When Rb2TlP7 (P1) is calculated with r2SCAN+rVV10, the V/N is 28.1 Å³/atom.
We ran phonons alone in r2SCAN, at 300 K on Mg2Cu (Fddd) (spin-orbit: if heavy) and found that its phonon-limited electrical resistivity at 300 K is 6.30 μΩ cm and its conduction-electron mean free path at 300 K calculated with r2SCAN plus any correction for spin-orbit interaction is 23.9 nm. Measurements on it find a resistivity of 11.9 μΩ cm (298 K).
We ran r²SCAN on ScZr2B4C (R-3m) and found that its formation energy is -0.96 eV/atom.
When CuScO3 (Pnma) (start: r²SCAN) is calculated with DFT (r2SCAN), the E_g (r2SCAN starting point of G0W0) is 1.11 eV.
We ran r²SCAN on Hf3Al4C6 (R-3m) and found that its theoretical density is 7.68 g/cc, its formation energy with respect to competing phases is 20 meV atom⁻¹, its atomisation energy per atom is 6.70 eV/atom and its Fermi-level density of states is 0.14 per eV per atom.
When TiVC (I-42d) is calculated with r²SCAN, the theoretical density is 5.11 g/cc, the formation energy with respect to competing phases is 69 meV atom⁻¹, the atomisation energy per atom is 6.28 eV/atom and the Fermi-level density of states is 0.44 per eV per atom.
We ran r2SCANh on IrTa3O9 (P63) and found that its formation energy is -2.62 eV/atom.
When Be2GaN (P63/mmc) is calculated with r²SCAN, the V/N is 10.0 Å³/atom.
When Co2SiO4 (Fd-3m) is calculated with r²SCAN, the V/N is 9.6 Å³/atom. In the lab, Co2SiO4 (Pnma) shows a volume of 10.51 Å³/atom (2 K, diffraction).
When InGaS2 (Pnma) is calculated with r2SCAN+rVV10, the bulk modulus is 36 GPa.
We ran r²SCAN on Ge4SiO4Se6 (I-4) and found that its computed lowest direct bandgap is 2.64 eV.
We ran r²SCAN on CaY3O2N2 (R-3m) and found that its energy width ΔE of the transparent range above the lowest plasmon resonance is 1.35 eV, its spectral width of the hyperbolic region is 0.53 eV, its CIELAB chroma is 58, its L* is 59, its color coordinate a* is 22 and its color coordinate b* is 54.
We ran r²SCAN on Cu9Al3Ge (P-43m) and found that its net magnetic moment μ is 0.00 Bohr magnetons per atom.
We ran isotropic Eliashberg theory in r2SCAN on MgZr3 (Pm-3m) and found that its r2SCAN superconducting transition temperature from isotropic Eliashberg theory is 1.8 K.
We ran r²SCAN on BaCuAg (P-6m2) (spin-orbit: if heavy) and found that its r2SCAN resistivity of a square wire of width 8 nm at 300 K, including any spin-orbit correction is 28.0 μΩ cm.
When LiCaAsO4 (P31c) is calculated with r²SCAN (remark: without LO-TO splitting), the top zone-centre optical mode is 912 1/cm.
We ran r²SCAN on Th5Sn3O (P63/mcm) and found that its shear modulus is 42 GPa and its modulus of elasticity is 109 GPa.
When SnPo (P213) is calculated with HSE06, the computed E_gap is 0.94 eV.
When CuBeCoO3 (R3m) is calculated with r2SCAN+U, the computed E_gap is 2.16 eV.
When KTiSiO4F (Pna21) is calculated with r²SCAN, the shear modulus is 52 GPa and the modulus of elasticity is 128 GPa.
We ran HSEsol, of the electrons alone, at long wavelengths on wurtzite CdSe (P63mc) and found that its optical anisotropy Δn is 0.021 and its index of refraction (n) is 2.476. When CdSe (P63mc) is measured, the size of the birefringence is 0.0195 (single crystal, at 2600 nm) and the refractive index is 2.6.
We ran r²SCAN on SnSb (P63/mmc) and found that its bulk modulus is 56 GPa.
We ran r²SCAN on PbSi2O6 (P-31m) and found that its ε_∞ (r2SCAN) is 4.68.
When In4Ge4Si4AsP3 (Cm) is calculated with r2SCAN+rVV10 (remark: without LO-TO splitting), the top zone-centre optical mode is 456 1/cm.
We ran r²SCAN on the (0001) face of SrAgAl4Si2 (R-3m) and found that its work function Φ is 2.09 eV.
When CaMnO3 (Pnma) is calculated with r²SCAN, the bulk modulus is 199 GPa. Measurements on it find a bulk modulus of 154.4 GPa (orthorhombic perovskite, powder, energy-dispersive XRD under pressure).
We ran r²SCAN on LaIr2BeSi (I4mm) and found that its theoretical density is 10.85 g/cc, its formation energy with respect to competing phases is 14 meV atom⁻¹, its atomisation energy per atom is 6.26 eV/atom and its Fermi-level density of states is 0.33 per eV per atom.
When ZnAl2SnSb4 (I-42m) is calculated with r²SCAN, the bulk modulus is 52 GPa.
We ran PBEsol on Nd2MgO3 (Immm) and found that its theoretical density is 7.05 g/cc, its formation energy with respect to competing phases is 105 meV atom⁻¹ and its Fermi-level density of states is 0.12 per eV per atom.
We ran r²SCAN on AlTi4N5 (P3m1) and found that its shear modulus is 148 GPa and its modulus of elasticity is 373 GPa.
When LiCuO (I41/acd) is calculated with r2SCAN, of the electrons alone, at long wavelengths, the index of refraction (n) is 2.296 and the optical anisotropy Δn is 0.041.
We ran r2SCAN+D4 on TiBr2 (P63/mmc) and found that its bulk modulus is 20 GPa.